Simulation summary

| crystal | space group | system | functional | incompressibility [GPa] | lab value |
|---|---|---|---|---|---|
| half-Heusler SnNiTi | - | - | GGA-PBEsol | 138 | bulk modulus = 124.9 GPa |
| LuNi2 Laves phase | Fd-3m | - | r²SCAN | 143 | - |
| O3-TiNaO₂ | R3̄m | - | GGA-PBEsol | 134 | - |
| MgAgAs-type SnAuSc | - | - | GGA-PBEsol | 102 | - |
| Sn₄Te₃Se | Pm3̄m | - | GGA-PBEsol | 50 | - |
| NbTaC₂ | R3̄m | - | GGA-PBEsol | 332 | - |
| Mo₂NbTa | Fm3̄m | - | GGA-PBEsol | 241 | - |
| TiHfB₄ | Pmmm | - | PET-OMAD-S (machine-learned potential) | 234 | - |
| rock-salt NbC | Fm3̄m | at 6 GPa | LDA | 359 | NbC (Fm-3m) at ambient pressure: bulk modulus = 296 GPa |
| Ga₄P₃N | P4̄3m | - | GGA-PBEsol | 99 | - |
| layered RhLiO₂ | R3̄m | - | PET-OMAD-S (machine-learned potential) | 121 | - |
| CdPb₂S₃ | P3̄m1 | - | PET-OMAD-S (machine-learned potential) | 62 | - |
| Al₂MgGeN₄ | I4̄ | - | PET-OMAD-S (machine-learned potential) | 176 | - |
| AlBN₂ | R3m | +0.8% biaxial strain in the (0001) plane | GGA-PBEsol | 240 | - |
| GaSrGeH | P3m1 | +3% biaxial strain in the (0001) plane | GGA-PBEsol | 41 | - |
| B2 FeTi | - | on the lattice of TiRe | GGA-PBEsol | 96 | - |